{"formula": "alpha-Sr₂VO₄ (001) surface", "case": "thickness t = 12.6 Å", "xc": "AM05", "density of states within about 0.2 eV of the Fermi level [states/eV per atom]": 0.362, "spin polarisation near the Fermi level [%]": 84.34, "largest spin moment on one atom [μB]": 0.662}
{"formula": "Ba2SrCaSn4O12", "sg": "I4/mmm", "xc": "SCAN", "remark": "doubtful: it includes the strain energy of another functional's geometry", "formation energy [eV per atom]": -2.49}
{"formula": "HfGeSi₂O₈", "sg": "Pmmm", "xc": "DFT-PBE", "formation energy [eV per atom]": -2.41}
{"formula": "In₃P₂As (010) surface", "sg": "Imm2", "case": "thickness t = 19.2 Å", "xc": "DFT-PBE", "ionization potential [eV]": 5.01}
{"formula": "BaAl₂Te₄ (100) surface", "sg": "I422", "case": "thickness t = 12.7 Å", "xc": "DFT-HSE06", "electron affinity [eV]": 3.34}
{"formula": "CuPt-ordered Ga₀.₅Al₀.₅As (112̄0) surface", "case": "thickness t = 16.0 Å", "xc": "BLYP", "calculated smallest direct gap [eV]": 1.217}
{"formula": "BaNi₂AsP (100) surface", "sg": "I4mm", "case": "thickness t = 5.9 Å", "xc": "SevenNet-l3i5 (machine-learned potential)", "surface energy [J/m²]": 0.81}
{"formula": "ZrTiVN3", "sg": "P-3m1", "case": "S substituting for N (next to 6 Zr), 16.7% S", "xc": "WC", "density of states within about 0.4 eV of the Fermi level [states/eV per atom]": 0.650}
{"formula": "GaSb-I (110) surface", "case": "thickness t = 6.6 Å", "xc": "DFT-r2SCAN", "surface energy [J/m²]": 0.59}
{"formula": "ZnPt", "sg": "P2₁3", "xc": "PET-OMat-S (machine-learned potential)", "formation energy [eV per atom]": -0.46}
{"formula": "fcc Co", "xc": "DFT-PBEsol", "density of states within about 0.4 eV of the Fermi level [states/eV per atom]": 1.144, "spin polarisation near the Fermi level [%]": -61.17, "largest spin moment on one atom [μB]": 1.618, "measured": "Co (cubic close-packed (fcc), nanocrystalline, Fm-3m): ordered moment = 1.8 μB (film, 21.6 nm, for Co, 300 K, SQUID magnetometry)"}
{"formula": "Ti", "case": "(10-10) film, about 10 Å thick, with Nb for the outermost Ti", "xc": "DFT-PBEsol", "density of states within about 0.2 eV of the Fermi level [states/eV per atom]": 1.694}
{"formula": "wurtzite MgTe", "sg": "P63mc", "case": "(10-10) surface, 4.0 Å film", "xc": "PBE+D3(BJ)", "ionization potential [eV]": 5.82}
{"formula": "CoNiSi₂ (010) surface", "sg": "Pmc2₁", "case": "thickness t = 11.6 Å", "xc": "DFT-PBEsol", "remark": "doubtful: it includes the strain energy of another functional's geometry", "surface energy [J/m²]": 3.30}
{"formula": "ordered Li₂Mg₀.₅Zn₀.₅Si₀.₅Ge₀.₅O₄", "sg": "Pm", "xc": "DFT-PBEsol", "remark": "doubtful", "hole mass (harmonic mean over directions) [m_e]": 2.859}
{"formula": "Ga3PAsSb", "sg": "P3m1", "case": "neutral P vacancy, 24-atom cell, from the pure elements", "xc": "DFT-PBEsol", "remark": "doubtful", "formation energy [eV]": 2.01}
{"formula": "ordered InSe₀.₇₅S₀.₂₅", "sg": "P3m1", "case": "V_S⁰ center, 32-atom supercell", "xc": "DFT (LDA)", "calculated widest gap near the Fermi level [eV]": 0.388, "calculated gap between filled and empty levels [eV]": 0.388}
{"formula": "SrPdPt", "sg": "Imma", "xc": "WC", "remark": "doubtful: it includes the strain energy of another functional's geometry", "energy of mixing from SrPt2 and SrPd2 in the Fd-3m structure [meV/atom]": -7.445}
{"formula": "LiC6", "sg": "P6/mmm", "case": "(10-10) surface, 3.7 Å film", "xc": "rSCAN", "density of states within about 0.2 eV of the Fermi level [states/eV per atom]": 0.166}
{"formula": "Sn₂H", "case": "atomically thin sheet", "xc": "r²SCAN+rVV10", "electron affinity [eV]": 4.10}
{"formula": "RbCdF3", "sg": "Pm-3m", "xc": "DFT-PBE", "calculated band gap [eV]": 3.13}
{"formula": "TaVN₂", "sg": "Imm2", "xc": "MACE-MPA-0 (machine-learned potential)", "bulk modulus [GPa]": 315}
{"formula": "K2PdAs2", "sg": "Cmcm", "xc": "DFT-r2SCAN", "shear modulus (Hill average) [GPa]": 12.47, "Young's modulus (Hill average) [GPa]": 31.76, "Poisson's ratio (Hill average)": 0.273, "longitudinal speed of sound in a polycrystal [km/s]": 3.190, "transverse speed of sound in a polycrystal [km/s]": 1.781, "elastic Debye temperature [K]": 193.8}
{"formula": "ordered Hg₀.₅Zn₀.₅Se₀.₅Te₀.₅", "sg": "P3m1", "xc": "SevenNet-l3i5 (machine-learned potential)", "formation energy [eV per atom]": -0.36}